Simulation summary

1. lanthanum palladium copper silicide La₂Pd₃CuSi₄ in P4̄m2, No. 115: DFT (r2SCAN) formation energy -0.85 eV/atom
2. magnesium tantalum oxide Mg₂TaO₃ in P3̄m1, No. 164: hybrid DFT (HSE06) calculated E_gap 0.00 eV
3. cubic Laves phase YCo2 in Fd-3m: vdW-DF2 calculated E_gap 0.00 eV [expt.: band gap = 0 eV (a metal, no gap)]
4. europium boride EuB₆ in Pm3̄m, No. 221: DFT (PBEsol) density ρ 5.127 g/cm3, nearest-neighbor distance averaged over all atoms 1.852 Å, a 4.126 Å, ⟨dNN⟩ (Eu site, 24-fold coordination) 3.032 Å [expt.: density = 4.94 g/cm³ (cubic, CsCl type), a = 4.186 Å (CaB6 type, 300 K)]
5. calcium hafnium titanium oxide Ca₃HfTiO₇ in I4mm, No. 107, under 8 GPa pressure: DFT (PBEsol) CBM effective mass 0.61 m0
6. Hf₄TiSSe₉ in Cm, No. 8: B3PW91 calculated E_gap 1.18 eV
7. ε-Fe2N-type W₂C: TM average DOS within approximately ±0.2 eV of the Fermi level 0.554 states/eV per atom
8. H2CoO2, sheet, spins parallel: rev-vdW-DF2+SOC calculated E_gap 0.00 eV